Simulation summary

Compound  Symmetry  System  Method  Remark  Result  measured
CsSnSb  P63mc  temperature: 600, bands: hse06, carriers: electrons, doping: 19  phonons at Γ and the response to a field (r2SCAN+rVV10)  -  ε_s (AMSET input) 12.0; effective PO phonon energy ħω_PO 11 meV  -
ZnSnN2  P-4m2  -  r2SCAN+rVV10  -  mean atomic volume 13 Å^3/atom  -
CuB3SeS3  Immm  -  r2SCAN  -  ΔH_f -0.3 eV/atom  -
NaFePtO4  P21/c  -  r2SCAN+U  -  largest local moment 3.96 Bohr magnetons; net magnetization 0.00 T; magnetic energy difference ΔE = E_other − E_FM (lowest-energy other order) -57 meV per magnetic atom  -
AgAu2NbTe4  P-42m  -  r2SCAN+rVV10  -  bulk modulus B 30 GPa  -
Mo4BS8Br3  P-6  -  r2SCAN+D3  -  mass density 4.27 g/cc; energy above the convex hull of competing phases 18 meV per atom  -
Y3ON  C2/m  -  r2SCAN  -  bulk modulus B 109 GPa  -
(SF3)(BF4)  Pnma  -  r2SCAN+rVV10  -  mass density 2.64 g/cc; energy above the convex hull of competing phases -36 meV per atom; cohesion energy 4.08 eV/atom  -
Fe2Ga  Immm  -  r2SCAN  -  mass density 8.07 g/cc; energy above the convex hull of competing phases 64 meV per atom; cohesion energy 4.11 eV/atom; DOS(E_F) 0.42 per eV per atom  -
RhBO3  Cmcm  -  r2SCAN  -  mean atomic volume 9 Å^3/atom  -
AuScO2  R-3m  -  r2SCAN  -  mass density 8.24 g/cc; energy above the convex hull of competing phases 18 meV per atom; cohesion energy 5.71 eV/atom  -
GeS2  P-4m2  -  r2SCAN  -  mean atomic volume 24 Å^3/atom  GeS2 (I-42d): volume 22.88 Å³/atom (diffraction)
SrAcGaTiO6  P42/mmc  (211) surface plane  r2SCAN  -  surface energy per unit area 1.5 J/m²  -
La3Tm  Pm-3m  -  r2SCAN  -  fraction of the positive contribution to thermal expansion canceled by modes with negative Grüneisen parameters at 300 K (r2SCAN) 8 %; fully quasi-harmonic mean linear thermal expansivity at T = 300 K computed with r2SCAN 7.4 10⁻⁶/K  -
stannite Cu2ZnSiTe4  I-42m  (001) surface plane  r2SCAN  may be polar  surface energy per unit area 0.9 J/m²  -
CaTi2NbIn2  P4/mmm  -  PBEsol  -  bulk modulus B 80 GPa  -